With LAK, we obtain for the (110) surface of TiCoBi (F-43m) (4.2 Å film) (remark: doubtful: it includes the strain energy of another functional's geometry) an E_surf of 1.14 J/m².

With PBE, we obtain for O_N (site 1 of 3) in N8 Si6 Sr1 (Imm2) (1 in every 16 substituted) a computed max. energy gap near E_F of 3.065 eV and a computed E_LUMO − E_HOMO of 0.000 eV. When undoped N8 Si6 Sr1 (Imm2) is measured, the band gap is 3.6 eV (powder, diffuse reflectance edge).

With PBEsol, we obtain for Mo1 N2 Ti1 (P-3m1) an a of 2.834 Å, a unit-cell parameter c of 5.530 Å, a theoretical density of 7.421 g/cm³, a mean NN distance of 2.128 Å and a shortest interatomic distance of 2.114 Å.

Calculations on the (010) surface of SnGeSi4 (Imm2) (8.1 Å film, hydrogen-capped) with HSE06 yield a computed minimum direct energy gap of 1.575 eV.

With PBEsol, we obtain for rock-salt SnSe a volume per atom of 26.3 A^3/atom. When it is measured, the volume is 27.27 Å³/atom (diffraction).

Calculations on wurtzite HgSe with PBEsol yield a volume per atom of 29.1 A^3/atom. Measurements on HgSe (F-43m) find a volume of 27.98 Å³/atom (diffraction).

With PBEsol, we obtain for N2 O1 Ti2 (Cmc2_1) a min. optical phonon freq. at Γ (imag. as negative) of 106.7 cm-1.

Calculations on the (001) surface of Mo6 W1 (C2/m) (film thickness 15.7 Å) with PET-OMAD-S (machine-learned potential) yield an E_surf of 3.29 J/m².